First-principles data

r2SCAN+rVV10 shifted to the HSE06 gap run on FrRbAg₂Te₂ [P3̄m1] finished: n_∞ = 2.50, clamped-ion dielectric permittivity ε(∞) = 6.26, 589 nm refractive index = 2.79, optical anisotropy Δn in the long-wavelength limit = 0.531, birefringence at a wavelength of 589 nm = 0.767, absorption threshold for vertical transitions at α = 1 μm⁻¹ = 1.32 eV
r2SCAN+rVV10 shifted to the HSE06 gap run on VOF₃ [P2₁2₁2₁] finished: n_∞ = 1.91, clamped-ion dielectric permittivity ε(∞) = 3.66, 589 nm refractive index = 1.97, optical anisotropy Δn in the long-wavelength limit = 0.071, birefringence at a wavelength of 589 nm = 0.076, ν_d = 24
r2SCAN shifted to the HSE06 gap run on Cu₂O [Fd3̄m] finished: n_∞ = 1.76, clamped-ion dielectric permittivity ε(∞) = 3.09, 589 nm refractive index = 1.82, absorption threshold for vertical transitions at α = 1 μm⁻¹ = 4.36 eV, calculated absorption onset energy minus bandgap = 1.71 eV, absorption threshold for vertical transitions at α = 10 μm⁻¹ = 4.89 eV [expt.: Cu2O (Pn-3m): electronic permittivity 6.46; Cu2O (cuprite, Pn-3m): refractive index 2.849 (at 671 nm)]
r2SCAN+rVV10 shifted to the HSE06 gap run on HfZr₂S₆ [C2/m] finished: n_∞ = 2.84, clamped-ion dielectric permittivity ε(∞) = 8.05, 589 nm refractive index = 3.30, optical anisotropy Δn in the long-wavelength limit = 0.390, birefringence at a wavelength of 589 nm = 0.557, absorption threshold for vertical transitions at α = 1 μm⁻¹ = 2.35 eV
r2SCAN shifted to the HSE06 gap run on K2C2O4 [Pbam] finished: n_∞ = 1.57, clamped-ion dielectric permittivity ε(∞) = 2.45, 589 nm refractive index = 1.58, optical anisotropy Δn in the long-wavelength limit = 0.208, birefringence at a wavelength of 589 nm = 0.223, ν_d = 56
r2SCAN+rVV10 shifted to the HSE06 gap run on C₃H₉Al₃NO₁₄P₃ [Cc] finished: n_∞ = 1.54, clamped-ion dielectric permittivity ε(∞) = 2.38, 589 nm refractive index = 1.55, optical anisotropy Δn in the long-wavelength limit = 0.040, birefringence at a wavelength of 589 nm = 0.044, ν_d = 71
r2SCAN shifted to the HSE06 gap run on PbBiSbO₆ [P3̄1c] finished: n_∞ = 2.23, clamped-ion dielectric permittivity ε(∞) = 4.98, 589 nm refractive index = 2.35, optical anisotropy Δn in the long-wavelength limit = 0.059, birefringence at a wavelength of 589 nm = 0.038, absorption threshold for vertical transitions at α = 1 μm⁻¹ = 2.88 eV
r2SCAN+rVV10 shifted to the HSE06 gap run on CsLiIn₂Br₈ [R32] finished: n_∞ = 1.84, clamped-ion dielectric permittivity ε(∞) = 3.38, 589 nm refractive index = 1.89, optical anisotropy Δn in the long-wavelength limit = 0.032, birefringence at a wavelength of 589 nm = 0.039, ν_d = 23